Simulation summary

Formula; Space group; System; Theory; Remark; Result; observed
Sc3GaO6; R3; -; vdW-DF; doubtful; hole conductivity effective mass (directional harmonic mean) 1.605 m0; -
CdMg3STe3; Pmm2; -; DFT-PBEsol; -; hole conductivity effective mass (directional harmonic mean) 0.535 m0; -
Mn3SnC; Pm-3m; biaxially strained by +2% in the (001) plane; DFT-PBEsol; -; "average DOS within approximately ±0.2 eV of the Fermi level 0.911 states/eV per atom; spin polarization ratio near the Fermi energy -26.77 %; largest atomic spin magnetic moment 1.232 μB"; unstrained Mn3SnC (cubic antiperovskite, Pm-3m): ordered moment = 2.4 μB (powder, for Mn, neutron diffraction)
MnGeO3; R3c; -3.6% biaxial strain in the (0001) plane, other dimensions held; DFT-PBE; -; net spin moment 0.00 μB/atom; -
KLaTi2O6; Pmm2; -; SevenNet-0 (machine-learned potential); without LO-TO splitting; highest optical phonon frequency at Γ 686 cm-1; -
ReMn5Pt2; P4/mmm; biaxially strained by +3% in the (001) plane; DFT (LDA); -; net spin moment 0.46 μB/atom; -
Sn2S3Se; P3m1; external pressure of 1 GPa; HSE06@PBE; -; calculated lowest direct bandgap 1.676 eV; -
AuAl; R-3m; -; SevenNet-0 (machine-learned potential); -; "C44 25.90 GPa; ν (Hill average) 0.435"; -
InAuSb2; R3m; cell parameters taken from InGaSb2; DFT-r2SCAN; -; "average DOS within approximately ±0.2 eV of the Fermi level 0.629 states/eV per atom; Fermi-surface average of v_F 5.998 10⁵ m/s"; -
CaSrO4; I422; -1.5% [001] uniaxial strain; vdW-DF2; -; atomic volume 13.5 Å3/atom; -
Zn2SSe; P3m1; -; GLLB-SC; -; hole conductivity effective mass (directional harmonic mean) 0.423 m0; -
InGaSSe; P-6m2; -; r2SCAN+D4; -; m_e* 0.18 m0; -
SnGe2Si2; Cm; biaxially strained by +0.5% in the (001) plane; DFT-PBEsol; -; atomic volume 23.9 Å3/atom; -
PtMn; P4/mmm; biaxially strained by -1% in the (110) plane; DFT-PBEsol; not the ground state; "lattice parameter a 2.867 Å; cell parameter along the c axis 3.486 Å; ρ_calc 14.50 g/cc; nearest-neighbor distance averaged over all atoms 2.657 Å; shortest Mn–neighbor distance in the first coordination shell 2.657 Å; maximum first-shell bond length around manganese 2.867 Å"; unstrained PtMn (β1, primitive tetragonal, P4/mmm): a = 2.827 Å (50 at.% Pt, c/a = 1.298, X-ray diffraction)
tetragonal barium tetrafluorostannate; -; cell parameters taken from PbSnF4; DFT-r2SCAN; -; calculated band gap 3.65 eV; -
CaBe2Ge2-type SmNi2As2; -; -; DFT-PBE; -; atomic volume 16.5 Å3/atom; -